DFT results

ω-titanium
functional: DFT-LDA
DOS within ~0.2 eV of E_F: 0.982 states/eV per atom
Fermi-surface average of v_F: 2.425 10⁵ m/s
isotropically averaged Drude plasma energy: 3.639 eV
Drude ħω_p (ab-plane component): 3.634 eV
c-axis Drude plasma frequency: 3.648 eV
directionally averaged resistivity–mean free path product: 11.80 10⁻¹⁶ Ω m²
measured: Ti (P63/mmc): plasma energy 2.52 eV (Drude fit by eye to infrared optical constants)

InGaNSb (space group No. 25)
functional: rSCAN
remark: doubtful
DOS within ~0.2 eV of E_F: 0.281 states/eV per atom

MnCoPb (space group F-43m)
functional: MS2
DOS within ~0.2 eV of E_F: 1.143 states/eV per atom
Fermi-surface average of v_F: 2.881 10⁵ m/s
spin polarisation in the vicinity of the Fermi level: -64.64 %
largest local spin magnetic moment μ_spin: 3.862 Bohr magnetons

Be2Ge (space group No. 225), (110) biaxial strain, ε = +2.25%
functional: r2SCAN meta-GGA
DOS within ~0.2 eV of E_F: 0.078 states/eV per atom
E(ε) − E(0): 9.154 meV/atom
mean in-plane stress (negative in compression): 4.930 GPa

TaO2 (tantalum dioxide), isolated sheet
functional: GGA-PBE
DOS within ~0.2 eV of E_F: 0.692 states/eV per atom

Ni3Cu3Sn2 (space group Pmm2), +3.6% uniaxial strain along [001], other dimensions held
functional: GGA-PBE
DOS within ~0.2 eV of E_F: 0.593 states/eV per atom
E(ε) − E(0): 8.448 meV/atom
axial stress under uniaxial loading (tensile positive): 5.214 GPa

CoNiGe2 (space group No. 31), ε_biax = +2% in the (001) plane, all other strains zero
functional: DFT-LDA
DOS within ~0.2 eV of E_F: 0.396 states/eV per atom
E(ε) − E(0): 12.68 meV/atom
mean in-plane stress (negative in compression): 7.520 GPa

zinc-blende MnN (space group F-43m), +2% biaxial strain in the (110) plane, other dimensions held
functional: GGA-PBEsol
remark: doubtful
DOS within ~0.2 eV of E_F: 0.671 states/eV per atom